magnesite (MgCO3) (space group R-3c) | DFT-r2SCAN | electronic contribution to the dielectric constant: 2.66
BaNd₂ZnO₅ (space group I4/mcm) | BLYP | electronic contribution to the dielectric constant: 4.64
delafossite CuAlO₂ (space group R-3m), structure from r2SCAN relaxation | r2SCAN with independent particles and r2SCAN's gap | electronic contribution to the dielectric constant: 5.27 [observed: electronic permittivity = 3.6 (single crystal, along c, refractive index from interference fringes)]
CdTe | RPBE | electronic contribution to the dielectric constant: 8.81 [observed: electronic permittivity = 7.2 (cubic)]
hexagonal CdS | DFT-HSE06 | electronic contribution to the dielectric constant: 5.09 [observed: electronic permittivity = 5.26]
Be2SiO4 (space group R-3) | B3LYP | electronic contribution to the dielectric constant: 2.68
perovskite BaZrS₃ | DFT-HSE06 | electronic contribution to the dielectric constant: 7.55
chalcopyrite AgGaS₂ | BLYP | electronic contribution to the dielectric constant: 7.45 [observed: electronic permittivity = 5.7 (chalcopyrite)]
cubic BaZrO₃ | HSE06+D3 | electronic contribution to the dielectric constant: 4.26 [observed: electronic permittivity = 4]
calcite CaCO3 (space group R-3c) | HSEsol | electronic contribution to the dielectric constant: 2.57 [observed: electronic permittivity = 2.182 (calcite, along c, extrapolated from visible refractive index, refractive index dispersion)]
scheelite-type PbWO₄ (space group I4₁/a) | RPBE | electronic contribution to the dielectric constant: 4.49 [observed: electronic permittivity = 4.3 (single crystal, in the basal plane, 293 K, infrared reflectivity oscillator fit)]
TbMnO₃ (space group Pnma) | PBEsol+U (remark: on the crystal relaxed again in that, with a U of 3.9 eV on Mn) | electronic contribution to the dielectric constant: 6.50 [observed: electronic permittivity = 5.5 (orthorhombic perovskite, single crystal, along b, fit to infrared reflectivity)]
BGO (Bi₄Ge₃O₁₂) | PBE0 | electronic contribution to the dielectric constant: 3.86 [observed: electronic permittivity = 4.33 (at room temperature, by infrared reflectivity, on a single crystal)]
ilmenite NiTiO₃ (space group R-3), structure relaxed with r2SCAN+D4 | DFT-HSE06 (remark: on the structure from r²SCAN+D4) | electronic contribution to the dielectric constant: 5.17
NaClO₃ (space group P2₁3) | HSEsol | electronic contribution to the dielectric constant: 2.26 [observed: electronic permittivity = 2.26 (square of refractive index, labelled sodium D line)]
TlCl (space group Pm-3m) | revPBE | electronic contribution to the dielectric constant: 4.56 [observed: electronic permittivity = 5.1 (CsCl type, infrared reflectivity oscillator fit)]